Simulation summary

At the revPBE level, trigonal NiCuIn (P3m1, #156) shows a heat of formation of 0.03 eV atom⁻¹.
According to HSE06@PBE, monoclinic HgZn₅Te₆ (Cm, #8) has a calculated energy gap of 1.64 eV.
At the DFT-PBEsol level, monoclinic WTi₂ZrN₄ (P2/m, #10) (keeping the CrTi₂ZrN₄ lattice) shows a density of states within about 0.2 eV of the Fermi energy of 0.397 states/eV per atom.
According to DFT (r2SCAN), CdSeO4 (Cmcm) (+1.5% uniaxial strain along [100]) has an average volume per atom of 14.3 Å^3/atom.
According to PET-OMat-S+D3(BJ) (machine-learned potential), trigonal In₃Ga₂AlAs₆ (P3m1, #156) has a bulk modulus of 60 GPa.
According to DFT-PBEsol, orthorhombic Cs₂CuNbSe₄ (Fddd, #70) (pressurized to 1 GPa) has a longest center-to-vertex distance in the Se coordination polyhedron of 2.411 angstrom and a ΔV/V0 of -5.320 %.
At the DFT-PBE level, hcp Fe (P63/mmc) (-1.5% uniaxial strain along [11-20]) (remark: doubtful) shows a density of states within about 0.2 eV of the Fermi energy of 1.270 states/eV per atom, a Fermi velocity averaged over the Fermi surface of 3.621 10⁵ m/s, an E_strain of 3.599 meV per atom and a σ (uniaxial, tension positive) of -7.512 GPa.
According to DFT-PBEsol, monoclinic TaNb₃VN₅ (Cm, #8) (-2.4% isotropic strain within the (001) plane) has a density of states within about 0.2 eV of the Fermi energy of 0.133 states/eV per atom, an E_strain of 28.67 meV per atom and a mean in-plane stress (negative in compression) of -19.28 GPa.
According to SevenNet-0 (machine-learned potential), tetragonal LuYSc₂O₆ (P4/mmm, #123) has a heat of formation of -3.03 eV atom⁻¹.
At the PET-MAD-S 1.6 (machine-learned potential) level, orthorhombic PbSnO₃ (Amm2, #38) (+2.25% (010) biaxial strain, out-of-plane dimension fixed) shows an E_strain of 13.18 meV per atom and a mean in-plane stress (negative in compression) of 6.351 GPa.
According to revPBE, Ga3PAs2 (P3m1) has a heat of formation of -0.38 eV atom⁻¹.
At the EAM (force field) level, rhombohedral Co₂PdNi₂ (R3̄m, #166) (+2% (0001) biaxial strain, out-of-plane dimension fixed) shows an E_strain of 10.70 meV per atom and a mean in-plane stress (negative in compression) of 6.770 GPa.
According to r2SCAN+rVV10, tetragonal Pd₃Bi₂AlI₂ (I4̄m2, #119) has a density of states within about 0.2 eV of the Fermi energy of 0.343 states/eV per atom.
At the MACE-MPA-0+D3(BJ) (machine-learned potential) level, orthorhombic AgLiS (Cmcm, #63) shows a softest optical mode frequency at q = 0 (negative if unstable) of 36.26 cm^-1.
According to revTPSS, tetragonal SiGe₅ (I4̄m2, #119) has an average volume per atom of 22.6 Å^3/atom.
According to WC, cubic FePd (Pm3̄m, #221) (remark: not the ground state) has a magnetization M of 1.70 μ_B/atom. In experiments on Fe0.5Pd0.5 (alloy, Fm-3m), the saturation moment per atom is 1.586 μB.
According to DFT-PBE, Ti2Nb5 (C2/m) (-2% biaxial strain in the (001) plane) has an average volume per atom of 17.6 Å^3/atom.
According to PBE+U, cubic GdCuPt₆O₈ (Pm3̄, #200) has an average volume per atom of 12.5 Å^3/atom.
At the PBE+D3(BJ) level, monoclinic TaMoSe₄ (Cm, #8) shows a lattice parameter a of 12.55 angstrom, a lattice parameter b of 3.358 angstrom, a lattice parameter c of 5.830 angstrom, a density ρ of 8.107 g/cm^3, a mean nearest-neighbour distance of 2.552 angstrom and a lattice angle β of the conventional cell of 98.88 degrees.
According to PW91, Pd2Si (I4/mmm) has a calculated energy gap of 0.00 eV. When Pd2Si (P-62m) is measured, the band gap is 0 eV (a metal, no gap).
At the DFT-PBE level, trigonal RbAgBr₂ (P3̄m1, #164) shows a heat of formation of -1.05 eV atom⁻¹.
According to DFT-PBE, tetragonal ordered Sn₀.₇₅Ge₀.₂₅ (P4̄m2, #115) (-0.8% isotropic strain within the (001) plane) has a softest optical mode frequency at q = 0 (negative if unstable) of 41.68 cm^-1.
At the DFT-PBE level, cubic Ni₃HgO₄ (Pm3̄n, #223) shows a density of states within about 0.4 eV of the Fermi energy of 0.527 states/eV per atom, a G_VRH of 62.44 GPa, a Young's modulus (Voigt–Reuss–Hill average) of 167.9 GPa, an elastic stiffness coefficient c11 of 275.4 GPa, an elastic stiffness coefficient c12 of 131.4 GPa and an elastic stiffness coefficient c44 of 56.79 GPa.
At the DFT (LDA) level, a two-dimensional structure of TiSeTe shows an ionization potential of 5.73 eV.